Calculated properties

We ran DFT-PBEsol on Zr<sub>4</sub>HfSiN<sub>2</sub> (P-6m2, no. 187) (constrained to the Ti<sub>4</sub>HfSiN<sub>2</sub> lattice) and found that its elastic stiffness coefficient c<sub>33</sub> is 484.4 GPa, its elastic stiffness coefficient c<sub>44</sub> is 109.1 GPa, its Poisson's ratio (Hill) is 0.357, its polycrystalline longitudinal sound velocity is 6.843 km s⁻¹, its S-wave velocity of the polycrystalline material is 3.223 km s⁻¹ and its Θ<sub>D</sub> (elastic) is 456.9 K.

When HfNbZn<sub>6</sub> (P4/mmm, no. 123) is calculated with DFT-PBEsol, the elastic stiffness coefficient c<sub>33</sub> is 178.5 GPa, the elastic stiffness coefficient c<sub>44</sub> is 88.89 GPa, the Poisson's ratio (Hill) is 0.288, the polycrystalline longitudinal sound velocity is 4.793 km s⁻¹, the S-wave velocity of the polycrystalline material is 2.617 km s⁻¹ and the Θ<sub>D</sub> (elastic) is 351.4 K.

When Y<sub>3</sub>O (P6<sub>3</sub>22, no. 182) is calculated with DFT-PBEsol, the elastic stiffness coefficient c<sub>33</sub> is 129.3 GPa, the elastic stiffness coefficient c<sub>44</sub> is 39.67 GPa, the Poisson's ratio (Hill) is 0.263, the polycrystalline longitudinal sound velocity is 4.826 km s⁻¹, the S-wave velocity of the polycrystalline material is 2.738 km s⁻¹ and the Θ<sub>D</sub> (elastic) is 321.7 K.

When La<sub>2</sub>CoIn<sub>8</sub> (P4/mmm, no. 123) is calculated with DFT-r2SCAN, the elastic stiffness coefficient c<sub>33</sub> is 111.8 GPa, the elastic stiffness coefficient c<sub>44</sub> is 33.87 GPa, the Poisson's ratio (Hill) is 0.260, the polycrystalline longitudinal sound velocity is 3.811 km s⁻¹, the S-wave velocity of the polycrystalline material is 2.172 km s⁻¹ and the Θ<sub>D</sub> (elastic) is 246.6 K.

When MgTiN2 (I-42d) is calculated with DFT-PBEsol, the elastic stiffness coefficient c<sub>33</sub> is 183.5 GPa, the elastic stiffness coefficient c<sub>44</sub> is 86.55 GPa, the Poisson's ratio (Hill) is 0.323, the polycrystalline longitudinal sound velocity is 8.198 km s⁻¹, the S-wave velocity of the polycrystalline material is 4.195 km s⁻¹ and the Θ<sub>D</sub> (elastic) is 604.5 K.

We ran DFT-PBEsol on BaSrSe2O8 (P-3m1) and found that its elastic stiffness coefficient c<sub>33</sub> is 72.15 GPa, its elastic stiffness coefficient c<sub>44</sub> is 20.89 GPa, its Poisson's ratio (Hill) is 0.353, its polycrystalline longitudinal sound velocity is 4.242 km s⁻¹, its S-wave velocity of the polycrystalline material is 2.023 km s⁻¹ and its Θ<sub>D</sub> (elastic) is 256.3 K.

We ran DFT-PBEsol on LuZrSbO6 (P312) (on the lattice of LaZrSbO6) and found that its elastic stiffness coefficient c<sub>33</sub> is 122.5 GPa, its elastic stiffness coefficient c<sub>44</sub> is 48.71 GPa, its Poisson's ratio (Hill) is 0.253, its polycrystalline longitudinal sound velocity is 5.213 km s⁻¹, its S-wave velocity of the polycrystalline material is 2.999 km s⁻¹ and its Θ<sub>D</sub> (elastic) is 407.8 K.

When VMo<sub>2</sub>C<sub>2</sub> (R-3m, no. 166) is calculated with DFT-PBEsol, the elastic stiffness coefficient c<sub>33</sub> is 475.7 GPa, the elastic stiffness coefficient c<sub>44</sub> is 103.4 GPa, the Poisson's ratio (Hill) is 0.304, the polycrystalline longitudinal sound velocity is 7.657 km s⁻¹, the S-wave velocity of the polycrystalline material is 4.063 km s⁻¹ and the Θ<sub>D</sub> (elastic) is 611.2 K.

When Zr<sub>2</sub>Te (P6<sub>3</sub>/mmc, no. 194) (constrained to the Ti<sub>2</sub>Te lattice) is calculated with DFT-HSE06, the elastic stiffness coefficient c<sub>33</sub> is 372.7 GPa, the elastic stiffness coefficient c<sub>44</sub> is 109.3 GPa, the Poisson's ratio (Hill) is 0.358, the polycrystalline longitudinal sound velocity is 5.802 km s⁻¹, the S-wave velocity of the polycrystalline material is 2.732 km s⁻¹ and the Θ<sub>D</sub> (elastic) is 339.0 K.

When Y2RuPt3Si4 (P-4m2) is calculated with DFT-r2SCAN, the elastic stiffness coefficient c<sub>33</sub> is 261.7 GPa, the elastic stiffness coefficient c<sub>44</sub> is 79.21 GPa, the Poisson's ratio (Hill) is 0.304, the polycrystalline longitudinal sound velocity is 5.391 km s⁻¹, the S-wave velocity of the polycrystalline material is 2.858 km s⁻¹ and the Θ<sub>D</sub> (elastic) is 370.9 K.

We ran DFT-PBEsol on NbNi<sub>7</sub> (P-6m2, no. 187) and found that its elastic stiffness coefficient c<sub>33</sub> is 406.3 GPa, its elastic stiffness coefficient c<sub>44</sub> is 70.06 GPa, its Poisson's ratio (Hill) is 0.333, its polycrystalline longitudinal sound velocity is 6.073 km s⁻¹, its S-wave velocity of the polycrystalline material is 3.037 km s⁻¹ and its Θ<sub>D</sub> (elastic) is 454.1 K.

We ran DFT-PBEsol on Mn2GeSn (P4/mmm) (remark: not the ground state) and found that its elastic stiffness coefficient c<sub>33</sub> is 162.7 GPa, its elastic stiffness coefficient c<sub>44</sub> is -53.68 GPa, its largest local spin magnetic moment μ<sub>spin</sub> is 1.749 Bohr magnetons, its magnetocrystalline anisotropy K per atom (K > 0 for an easy axis) is 0.056 meV atom⁻¹, its K<sub>u</sub> is 0.628 MJ/m³ and its m<sub>L</sub> (most magnetic element) is 0.026 Bohr magnetons.

When LaBi<sub>2</sub>O<sub>4</sub>I (P4/mmm, no. 123) is calculated with BEEF-vdW, the elastic stiffness coefficient c<sub>33</sub> is 69.31 GPa, the elastic stiffness coefficient c<sub>44</sub> is 16.57 GPa, the Poisson's ratio (Hill) is 0.283, the polycrystalline longitudinal sound velocity is 3.580 km s⁻¹, the S-wave velocity of the polycrystalline material is 1.968 km s⁻¹ and the Θ<sub>D</sub> (elastic) is 238.8 K.

We ran DFT-r2SCAN on Zn2SnTe3 (P-3m1) and found that its elastic stiffness coefficient c<sub>33</sub> is 91.44 GPa, its elastic stiffness coefficient c<sub>44</sub> is 28.04 GPa, its Poisson's ratio (Hill) is 0.290, its polycrystalline longitudinal sound velocity is 3.682 km s⁻¹, its S-wave velocity of the polycrystalline material is 2.003 km s⁻¹ and its Θ<sub>D</sub> (elastic) is 224.6 K.

In experiments on unstrained KNi2Se2 (ThCr2Si2-type tetragonal, I4/mmm), the Debye temperature is 211 K (powder, calorimetric, specific heat). We ran DFT-r2SCAN on KNi2Se2 (I4/mmm) (on the lattice of KNi2S2) and found that its elastic stiffness coefficient c<sub>33</sub> is 86.50 GPa, its elastic stiffness coefficient c<sub>44</sub> is 28.46 GPa, its Poisson's ratio (Hill) is 0.351, its polycrystalline longitudinal sound velocity is 4.409 km s⁻¹, its S-wave velocity of the polycrystalline material is 2.114 km s⁻¹ and its Θ<sub>D</sub> (elastic) is 270.8 K.

We ran DFT-HSE06 on CsRbCaFeH6 (P3m1) and found that its elastic stiffness coefficient c<sub>33</sub> is 80.50 GPa, its elastic stiffness coefficient c<sub>44</sub> is 6.49 GPa, its Poisson's ratio (Hill) is 0.235, its polycrystalline longitudinal sound velocity is 3.316 km s⁻¹, its S-wave velocity of the polycrystalline material is 1.952 km s⁻¹ and its Θ<sub>D</sub> (elastic) is 242.7 K.

When SrLiP (P63/mmc) is calculated with optPBE-vdW, the elastic stiffness coefficient c<sub>33</sub> is 73.28 GPa, the elastic stiffness coefficient c<sub>44</sub> is 38.39 GPa, the Poisson's ratio (Hill) is 0.176, the polycrystalline longitudinal sound velocity is 5.565 km s⁻¹, the S-wave velocity of the polycrystalline material is 3.488 km s⁻¹ and the Θ<sub>D</sub> (elastic) is 405.9 K.

We ran rev-vdW-DF2 on Zn<sub>2</sub>In<sub>2</sub>S<sub>2</sub>Se<sub>3</sub> (P-3m1, no. 164) and found that its elastic stiffness coefficient c<sub>33</sub> is 57.71 GPa, its elastic stiffness coefficient c<sub>44</sub> is 10.83 GPa and its Poisson's ratio (Hill) is 0.305.

We ran DFT-PBEsol on LiZrPtIn (P4/nmm, no. 129) and found that its elastic stiffness coefficient c<sub>33</sub> is 166.2 GPa, its elastic stiffness coefficient c<sub>44</sub> is 36.72 GPa, its Poisson's ratio (Hill) is 0.315, its polycrystalline longitudinal sound velocity is 4.104 km s⁻¹, its S-wave velocity of the polycrystalline material is 2.134 km s⁻¹ and its Θ<sub>D</sub> (elastic) is 271.2 K.

We ran r2SCAN+rVV10 on TiZrTaSe<sub>6</sub> (P3m1, no. 156) and found that its elastic stiffness coefficient c<sub>33</sub> is 43.07 GPa, its elastic stiffness coefficient c<sub>44</sub> is 14.06 GPa and its Poisson's ratio (Hill) is 0.216.

When Mg2La2Sb2C (I4/mmm) is calculated with DFT-r2SCAN, the elastic stiffness coefficient c<sub>33</sub> is 100.7 GPa, the elastic stiffness coefficient c<sub>44</sub> is 26.59 GPa, the Poisson's ratio (Hill) is 0.228, the polycrystalline longitudinal sound velocity is 4.471 km s⁻¹, the S-wave velocity of the polycrystalline material is 2.654 km s⁻¹ and the Θ<sub>D</sub> (elastic) is 298.3 K.

When Cu2AlInO4 (R-3m) is calculated with DFT-HSE06, the elastic stiffness coefficient c<sub>33</sub> is 452.2 GPa, the elastic stiffness coefficient c<sub>44</sub> is 24.93 GPa, the Poisson's ratio (Hill) is 0.353, the polycrystalline longitudinal sound velocity is 6.151 km s⁻¹, the S-wave velocity of the polycrystalline material is 2.935 km s⁻¹ and the Θ<sub>D</sub> (elastic) is 431.4 K.

We ran DFT-HSE06 on Hf6RuRh (I4/mmm) and found that its elastic stiffness coefficient c<sub>33</sub> is 180.2 GPa, its elastic stiffness coefficient c<sub>44</sub> is 79.67 GPa, its Poisson's ratio (Hill) is 0.282, its polycrystalline longitudinal sound velocity is 4.123 km s⁻¹, its S-wave velocity of the polycrystalline material is 2.272 km s⁻¹ and its Θ<sub>D</sub> (elastic) is 279.1 K.

We ran SG4 on YScSe (P4/nmm, no. 129) (constrained to the YScTe lattice) and found that its elastic stiffness coefficient c<sub>33</sub> is 75.86 GPa, its elastic stiffness coefficient c<sub>44</sub> is 34.66 GPa, its Poisson's ratio (Hill) is 0.208, its polycrystalline longitudinal sound velocity is 3.949 km s⁻¹, its S-wave velocity of the polycrystalline material is 2.398 km s⁻¹ and its Θ<sub>D</sub> (elastic) is 272.9 K.

We ran DFT-PBEsol on Cd<sub>3</sub>HgS<sub>2</sub>Se<sub>2</sub> (R3m, no. 160) and found that its elastic stiffness coefficient c<sub>33</sub> is 88.58 GPa, its elastic stiffness coefficient c<sub>44</sub> is 13.49 GPa, its Poisson's ratio (Hill) is 0.370, its polycrystalline longitudinal sound velocity is 3.620 km s⁻¹, its S-wave velocity of the polycrystalline material is 1.642 km s⁻¹ and its Θ<sub>D</sub> (elastic) is 184.5 K.

When MgNi2B2 (I4/mmm) is calculated with DFT-HSE06, the elastic stiffness coefficient c<sub>33</sub> is 304.3 GPa, the elastic stiffness coefficient c<sub>44</sub> is 93.65 GPa, the Poisson's ratio (Hill) is 0.315, the polycrystalline longitudinal sound velocity is 7.368 km s⁻¹, the S-wave velocity of the polycrystalline material is 3.829 km s⁻¹ and the Θ<sub>D</sub> (elastic) is 597.1 K.

We ran DFT-PBEsol on V<sub>2</sub>MoCrN<sub>4</sub> (P-6m2, no. 187) and found that its elastic stiffness coefficient c<sub>33</sub> is 846.8 GPa, its elastic stiffness coefficient c<sub>44</sub> is 255.5 GPa, its Poisson's ratio (Hill) is 0.218, its polycrystalline longitudinal sound velocity is 9.762 km s⁻¹, its S-wave velocity of the polycrystalline material is 5.861 km s⁻¹ and its Θ<sub>D</sub> (elastic) is 940.5 K.

We ran DFT-r2SCAN on SnSi3 (P-4m2) and found that its elastic stiffness coefficient c<sub>33</sub> is 133.3 GPa, its elastic stiffness coefficient c<sub>44</sub> is 63.54 GPa, its Poisson's ratio (Hill) is 0.224, its empirically predicted hardness H<sub>V</sub> is 8.009 GPa, its polycrystalline longitudinal sound velocity is 6.434 km s⁻¹ and its S-wave velocity of the polycrystalline material is 3.836 km s⁻¹.

When Sr<sub>4</sub>CaZn (P4/mmm, no. 123) is calculated with DFT-PBEsol, the elastic stiffness coefficient c<sub>33</sub> is 21.75 GPa, the elastic stiffness coefficient c<sub>44</sub> is 12.85 GPa, the Poisson's ratio (Hill) is 0.260, the polycrystalline longitudinal sound velocity is 3.092 km s⁻¹, the S-wave velocity of the polycrystalline material is 1.761 km s⁻¹ and the Θ<sub>D</sub> (elastic) is 168.3 K.

When ZrAgAl (P-62m, no. 189) is calculated with DFT-HSE06, the elastic stiffness coefficient c<sub>33</sub> is 179.2 GPa, the elastic stiffness coefficient c<sub>44</sub> is 78.58 GPa, the Poisson's ratio (Hill) is 0.277, the polycrystalline longitudinal sound velocity is 5.507 km s⁻¹, the S-wave velocity of the polycrystalline material is 3.061 km s⁻¹ and the Θ<sub>D</sub> (elastic) is 382.2 K.

Measurements on unstrained CdGeAs2 (I-42d) find a C33 of 86.6 GPa (single crystal), a C44 of 43.2 GPa (single crystal), a Poisson's ratio of 0.315 and a longitudinal speed of sound of 3.78 km/s. Measurements on unstrained CdGeAs2 (chalcopyrite, I-42d) find a Debye temperature of 241 K (calorimetric, 0 K value, low-temperature specific heat). When CdGeAs<sub>2</sub> (I-42d, no. 122) (constrained to the CdGeP<sub>2</sub> lattice) is calculated with DFT-r2SCAN, the elastic stiffness coefficient c<sub>33</sub> is 117.8 GPa, the elastic stiffness coefficient c<sub>44</sub> is 40.57 GPa, the Poisson's ratio (Hill) is 0.370, the polycrystalline longitudinal sound velocity is 4.810 km s⁻¹, the S-wave velocity of the polycrystalline material is 2.186 km s⁻¹ and the Θ<sub>D</sub> (elastic) is 260.0 K.

When K<sub>2</sub>TiWN<sub>4</sub> (I-4, no. 82) is calculated with PBEsol0+SOC, the elastic stiffness coefficient c<sub>33</sub> is 84.39 GPa, the elastic stiffness coefficient c<sub>44</sub> is 25.98 GPa, the Poisson's ratio (Hill) is 0.296, the polycrystalline longitudinal sound velocity is 4.802 km s⁻¹, the S-wave velocity of the polycrystalline material is 2.585 km s⁻¹ and the Θ<sub>D</sub> (elastic) is 334.7 K.